Simulation summary

Task: estimate the DFT-HSE06 result for ZnC8N6 [Pmna].
Answer: calculated band gap 4.3 eV

Q: What does DFT-HSE06 give for ScCuAsBr [P-3m1]?
A: The calculated band gap is 1.4 eV.

Q: What does DFT-HSE06 give for SrPb2F6 [Immm]?
A: The calculated band gap is 5.9 eV.

Task: estimate the DFT-r2SCAN result for Ba2Sn2TeS3 [Pc].
Answer: calculated band gap 0.7 eV

Task: estimate the DFT-HSE06 result for 2H-MoSeS [P63mc].
Answer: calculated band gap 1.4 eV
When MoSeS (P3m1) is measured, the band gap is 1.96 eV (film, 1 layer, 13 K, scanning tunnelling spectroscopy).

Task: estimate the DFT-HSE06 result for Na3H3Se2S [P3m1].
Answer: calculated band gap 3.8 eV

Q: What does G0W0 with spin-orbit coupling give for NaBaIrH6 [F-43m]?
A: The calculated band gap is 4.9 eV.

Q: What does DFT-HSE06 give for Hg2Zn3(CN)4Cl2 [C222]?
A: The calculated band gap is 4.5 eV.